First-principles data

[HSE06@PBE] MgS (P63mc), ε_biax = +2.4% in the (0001) plane: calculated lowest direct bandgap = 4.302 eV
[HSE06@PBE] CdZnTe2 (P3m1): calculated lowest direct bandgap = 1.611 eV
[PBE0@PBE] AgGeNaO3 (Pmm2): calculated lowest direct bandgap = 2.826 eV
[revPBE] beta-quartz O2Si, ε_biax = +0.8% in the (11-20) plane: calculated lowest direct bandgap = 5.872 eV; vs measured: unstrained O2Si (P42/mnm): optical gap 8.75 eV (single crystal, 290 K, optical absorption threshold)
[r²SCAN] CuAlI3Br (Cm): calculated lowest direct bandgap = 1.168 eV
[HSE06@PBE] AgAlN4Si2 (I-4): calculated lowest direct bandgap = 3.905 eV
[LDA] NaSb (P21/c): calculated lowest direct bandgap = 0.558 eV; vs measured: band gap 0.8 eV (monoclinic, approximate)
[GGA-PBE] GeS, 2D sheet (remark: doubtful: it relaxed to a cell whose proportions differ from the given one's by over 8%): calculated lowest direct bandgap = 1.880 eV
[HSE06@PBE] LuBiAl2O6 (P4/mmm): calculated lowest direct bandgap = 4.290 eV
[r²SCAN] LaNaO6Pb2 (I-42m), same cell size and shape as NaLaTi2O6: calculated lowest direct bandgap = 1.354 eV
[GW (G0W0 from PBE)] zinc-blende GaP (F-43m), ε_biax = -2% in the (110) plane: calculated lowest direct bandgap = 2.875 eV; vs measured: unstrained GaP (F-43m): smallest direct gap 2.78 eV (298 K, at zone centre)
[AM05] O6Pb2SbSc (Imm2), -2.4% biaxial strain parallel to (100), zero out-of-plane strain: calculated lowest direct bandgap = 2.855 eV
[HSE] F5Li3Na2 (I4/mmm), ε_biax = +3% in the (001) plane: calculated lowest direct bandgap = 8.846 eV
[GW (G0W0 from PBE)] rock-salt LiCl (Fm-3m), -1% biaxial strain in the (110) plane: calculated lowest direct bandgap = 9.269 eV; vs measured: unstrained LiCl (Fm-3m): band gap 9.4 eV
[GGA-PBE] Ca3F8Zn (Cmmm): calculated lowest direct bandgap = 5.990 eV
[GW (G0W0 from PBEsol)] CdBe3SSe3 (R3m): calculated lowest direct bandgap = 3.569 eV
[HSE] villiaumite (FNa): calculated lowest direct bandgap = 8.911 eV; vs measured: band gap 11.6 eV (NaCl structure)
[HSE06@PBE] Al8GaInP10 (Cm), same cell size and shape as InGaAl8As10: calculated lowest direct bandgap = 2.291 eV
[PBE+D3] AlIn3P4 (Pmm2): calculated lowest direct bandgap = 0.939 eV; vs measured: AlIn3P4 (alloy, P63mc): band gap 2.05 eV (nanostructure, 300 K, cathodoluminescence)
[PBE0@PBE] BaCaO6Zr2 (Fm-3m): calculated lowest direct bandgap = 5.843 eV
[vdW-DF-cx] W2MoO9 (Cmmm), -1% biaxial strain in the (010) plane: calculated lowest direct bandgap = 0.915 eV
[HSE] ScCu2InO4 (P-3m1), -1.5% biaxial strain in the (0001) plane: calculated lowest direct bandgap = 3.149 eV
[HSEsol] AsO3Tl3 (R3m): calculated lowest direct bandgap = 2.695 eV
[GGA-PBEsol] SnPtSe4, sheet, -1% biaxial strain in its plane: calculated lowest direct bandgap = 1.236 eV
[HSE] SeTeTi, 2D sheet: calculated lowest direct bandgap = 1.048 eV
[PBE0@PBE] AgAuF4 (I4/mcm), ε_biax = +2% in the (001) plane: calculated lowest direct bandgap = 3.951 eV
[GGA-PBEsol] Na3ScI6 (Fm-3m), at 6 GPa: calculated lowest direct bandgap = 1.875 eV
[GW (G0W0 from PBE)] rock-salt CaO (Fm-3m): calculated lowest direct bandgap = 6.323 eV; vs measured: smallest direct gap 6.88 eV (NaCl type, single crystal, 2 K, direct gap at X point)
[GGA-PBEsol] C5Si3Ti2 (R3m), ε_biax = -2.4% in the (0001) plane: calculated lowest direct bandgap = 0.941 eV
[r2SCAN+SOC] I2LaTe2, 2D sheet, same cell size and shape as HfTe2I2: calculated lowest direct bandgap = 0.715 eV
[vdW-DF2] Cd4MgS6Zn (P3m1): calculated lowest direct bandgap = 1.449 eV
[r²SCAN] SiGe (Cm): calculated lowest direct bandgap = 1.235 eV